According to PBEsol, α-cadmium diphosphide has a static ε_r of 11.6.
According to r2SCAN, β-tellurium trioxide (-1.6% biaxial strain parallel to (10-10)) has a static ε_r of 12.4.
According to r²SCAN+D3(BJ)-ATM, LiBiTi2O6 (lithium bismuth titanium oxide) (No. 99) has a static ε_r of 36.8.
According to r2SCAN, antifluorite lithium polonide has a static ε_r of 9.0.
At the r²SCAN+D3(BJ)-ATM level, SrCaO2 (strontium calcium oxide) (No. 141) (-1.5% [110] uniaxial strain) shows a static ε_r of 18.3.
At the PBEsol level, CdSnO3 (Cmcm) (remark: doubtful) shows a static ε_r of 18.6.
At the PBEsol level, HInSe2 (No. 160) (remark: doubtful) shows a static ε_r of 15.8.
At the PBEsol level, RbLiCl2 (rubidium lithium chloride) (No. 129) (under uniaxial strain of +2.4% in the [001] direction, other dimensions fixed) shows a static ε_r of 8.0.
According to r2SCAN, BeZn4S4Se (R3m) has a static ε_r of 8.6.
At the PBEsol level, LiGeNO (No. 59) shows a static ε_r of 22.4.
According to r2SCAN, LuSF (No. 63) has a static ε_r of 24.3.
According to PBEsol, ScGaO3 (scandium gallium oxide) (No. 54) has a static ε_r of 22.1.
At the r²SCAN+D3(BJ)-ATM level, BaBePH (No. 156) shows a static ε_r of 13.9.
At the r2SCAN level, HfTiSnO6 (hafnium titanium tin oxide) (No. 149) shows a static ε_r of 31.7.
According to PBEsol, SrHfO3 (strontium hafnate) (No. 63) (+2% biaxial strain parallel to (001)) has a static ε_r of 49.6. When unstrained SrHfO3 (orthorhombic perovskite, Pnma) is measured, the static permittivity is 26.2 (300 K, parallel-plate capacitance).
According to r²SCAN+D3(BJ)-ATM, Zn2HfSiO6 (R3) has a static ε_r of 24.6.